{"compound": "Ta2NiSi2", "space_group": "C2/m", "method": "MACE-MPA-0 (machine-learned potential)", "V/N [Å³/atom]": 14}
{"compound": "Fe3In4", "space_group": "C2/m", "method": "PET-OMat-S (machine-learned potential)", "V/N [Å³/atom]": 18}
{"compound": "Mg4Pd6BiSb", "space_group": "C2/m", "method": "GAM", "V/N [Å³/atom]": 18}
{"compound": "Cs2SnCl2At2", "space_group": "I4/mmm", "method": "PET-MAD-S 1.6 (machine-learned potential)", "V/N [Å³/atom]": 44}
{"compound": "NbW3", "space_group": "Fm-3m", "method": "PET-OMAD-S (machine-learned potential)", "V/N [Å³/atom]": 16}
{"compound": "Ga2AlP2Sb", "space_group": "Imm2", "method": "PBEsol", "V/N [Å³/atom]": 23}
{"compound": "CrFe2Pd8", "space_group": "C2/m", "method": "PBEsol", "remark": "not the ground state", "V/N [Å³/atom]": 14}
{"compound": "AgAuIn4", "space_group": "I422", "method": "HSE03", "V/N [Å³/atom]": 23}
{"compound": "SnPb2TeO4Br2", "space_group": "Amm2", "method": "r2SCAN", "V/N [Å³/atom]": 20}
{"compound": "WTi2VC4", "space_group": "R3m", "method": "r2SCAN", "V/N [Å³/atom]": 10}
{"compound": "Pt4Ag", "space_group": "I4/m", "method": "PBEsol", "V/N [Å³/atom]": 15}
{"compound": "Cd2Zn3S2Se3", "space_group": "R3m", "method": "Stillinger-Weber (force field)", "V/N [Å³/atom]": 24}
{"compound": "Ga2Al2As3Sb", "space_group": "Cm", "method": "GFN1-xTB (tight binding)", "V/N [Å³/atom]": 24}
{"compound": "Cu2HgSiSe2Te2", "space_group": "Aem2", "method": "r2SCAN", "V/N [Å³/atom]": 25}
{"compound": "Cs2AlH5", "space_group": "P4/mmm", "method": "r2SCAN", "V/N [Å³/atom]": 20}
{"compound": "AgAu3In4O8", "space_group": "R-3m", "method": "PBEsol", "V/N [Å³/atom]": 15}
{"compound": "Ti2IrGe2", "space_group": "P4/mnc", "method": "PET-OMat-S (machine-learned potential)", "V/N [Å³/atom]": 16}
{"compound": "GeC", "space_group": "P4_2/mnm", "method": "HSE06", "V/N [Å³/atom]": 12}
{"compound": "Ba3Sr3Sn2Te8", "space_group": "Pm", "method": "PBEsol", "V/N [Å³/atom]": 38}
{"compound": "KSnBr3", "space_group": "Cmcm", "method": "PBEsol", "V/N [Å³/atom]": 33}
{"compound": "SnCoGe", "space_group": "F-43m", "method": "r2SCAN", "V/N [Å³/atom]": 17}
{"compound": "MgZrCo", "space_group": "Cmcm", "method": "r2SCAN", "V/N [Å³/atom]": 18}
{"compound": "rhombohedral LaCrO3", "measured": "volume = 11.79 Å³/atom (diffraction)", "method": "r2SCAN", "remark": "not the ground state", "V/N [Å³/atom]": 12}
{"compound": "NbTe3", "space_group": "P2_1/m", "method": "r2SCAN+D3(BJ)", "V/N [Å³/atom]": 27}